O₆Pb₂TiZr [No. 123] was studied in DFT-r2SCAN, where its hole effective mass (harmonic mean over directions) equals 0.471 m_e.
Within DFT-PBEsol, AsISrZn [No. 25] (remark: doubtful) is found to have a hole effective mass (harmonic mean over directions) of 2.250 m_e.
A nanosheet of titanium dibromide (TiBr₂) (uniaxially strained by +2.4% along a shortest lattice vector) was studied in r²SCAN+rVV10 (remark: doubtful: the gap is so narrow that the bands may be inverted), where its hole effective mass (harmonic mean over directions) equals 2.241 m_e.
Within DFT-r2SCAN, Ba3ZrTi2O9 [P4/mmm] (+1.5% shear strain between [110] and [001]) (remark: doubtful) is found to have a hole effective mass (harmonic mean over directions) of 1.320 m_e.
A nanosheet of GeSb₂Se₂Te₂ (uniaxial ΔL/L_0 = -2% along the in-plane direction orthogonal to a shortest lattice vector) was studied in rVV10, where its hole effective mass (harmonic mean over directions) equals 0.464 m_e, its energy difference ΔE with respect to the unstrained lattice equals 2.102 meV/atom and its in-plane uniaxial stress (+ tensile, − compressive) equals -1.567 N/m.
Within DFT-PBE, GeMg₂O₆Ti [No. 146] (at 5 gigapascals) is found to have a hole effective mass (harmonic mean over directions) of 1.538 m_e.
Al₂BaO₆Zr [No. 155] (at 1.5 gigapascals) was studied in DFT-PBEsol, where its hole effective mass (harmonic mean over directions) equals 1.032 m_e.
Within DFT-PBEsol, In2Si2O7 [C2/m] (at 6 GPa) (remark: doubtful) is found to have a hole effective mass (harmonic mean over directions) of 1.944 m_e.
HfO₆Pb₂Zr [No. 123] was studied in DFT-PBE (remark: doubtful), where its hole effective mass (harmonic mean over directions) equals 0.450 m_e.
Within DFT-r2SCAN, 4H-SiC [P63mc] (+2.4% uniaxial strain along [1-100]) is found to have a hole effective mass (harmonic mean over directions) of 0.685 m_e, an energy difference ΔE with respect to the unstrained lattice of 9.020 meV/atom and a uniaxial stress (tension positive) of 11.66 GPa. When unstrained SiC (4H, P63mc) is measured, the hole mass is 1 m_e (density-of-states).
HfO₈Si₂Zr [No. 119] (biaxial ε_∥ = -3%, (110) plane) was studied in DFT-PBEsol, where its hole effective mass (harmonic mean over directions) equals 2.295 m_e and its average in-plane stress (tensile positive) equals -10.60 GPa.
ZrSi2GeO8 [P-1] (at 12 GPa) was studied in DFT-r2SCAN, where its hole effective mass (harmonic mean over directions) equals 1.598 m_e.
Within GFN1-xTB (tight binding), 3R-tungsten disulfide (biaxial ε_∥ = -1.5%, (0001) plane) is found to have a hole effective mass (harmonic mean over directions) of 0.664 m_e, an energy difference ΔE with respect to the unstrained lattice of 5.915 meV/atom and an average in-plane stress (tensile positive) of -3.833 GPa. As measured, WS2 (single layer, P63/mmc) has a hole mass of 0.4 m_e (monolayer, film, 110 K, ARPES).
MoSSe [No. 187] (biaxial ε_∥ = +2%, (0001) plane) was studied in vdW-DF-C09, where its hole effective mass (harmonic mean over directions) equals 0.715 m_e, its energy difference ΔE with respect to the unstrained lattice equals 11.19 meV/atom and its average in-plane stress (tensile positive) equals 4.642 GPa.
A sheet of TiSn3S8 (on the lattice of ZrSn3S8) was studied in rSCAN, where its hole effective mass (harmonic mean over directions) equals 0.369 m_e.
Within DFT-PBEsol, AsClGa₂ [No. 31] (biaxial ε_∥ = -2%, (001) plane) is found to have a hole effective mass (harmonic mean over directions) of 1.120 m_e, an energy difference ΔE with respect to the unstrained lattice of 2.857 meV/atom and an average in-plane stress (tensile positive) of -0.779 GPa.
gahnite (zinc aluminate) was studied in PBEsol+U, where its hole effective mass (harmonic mean over directions) equals 1.444 m_e.
Within DFT-PBEsol, Al₄GaInP₆ [No. 21] is found to have a hole effective mass (harmonic mean over directions) of 0.293 m_e.
ordered Hf₀.₅Zr₀.₅O₂ [No. 7] was studied in DFT-PBEsol, where its hole effective mass (harmonic mean over directions) equals 1.806 m_e.
Within DFT-PBE, BST50 (BaSrTi₂O₆) [No. 123] (remark: doubtful) is found to have a hole effective mass (harmonic mean over directions) of 1.150 m_e.
In3AlB2N6 [Cm] was studied in DFT-r2SCAN, where its hole effective mass (harmonic mean over directions) equals 0.430 m_e.
Within DFT-PBEsol, ordered Sc₀.₇₅In₀.₂₅N [No. 11] is found to have a hole effective mass (harmonic mean over directions) of 0.550 m_e.
Cd₃S₂Se [No. 156] (biaxial ε_∥ = -3%, (10-10) plane) was studied in DFT-PBEsol, where its hole effective mass (harmonic mean over directions) equals 0.278 m_e, its energy difference ΔE with respect to the unstrained lattice equals 11.49 meV/atom and its average in-plane stress (tensile positive) equals -2.266 GPa.
O₆SnSr₂Zr [No. 83] was studied in PW91, where its hole effective mass (harmonic mean over directions) equals 1.176 m_e.